Computed values

formula	symmetry	system	theory	remark	volume [Å³ per atom]	lab value
SrCa3V2O8	Amm2	-	DFT (PBEsol)	-	12.0	-
CO2	Pnma	-	r2SCAN+D3(BJ)	doubtful: two programs disagree under rVV10	14.0	CO2 (Pa-3): volume = 14.82 Å³/atom (150 K, diffraction)
fcc Ar	Fm-3m	-	r2SCAN+D3(BJ)	doubtful: two programs disagree under rVV10	37.1	-
Pb2Ge3C	Cm	at 4 GPa	PET-OMAD-S (machine-learned potential)	-	22.4	-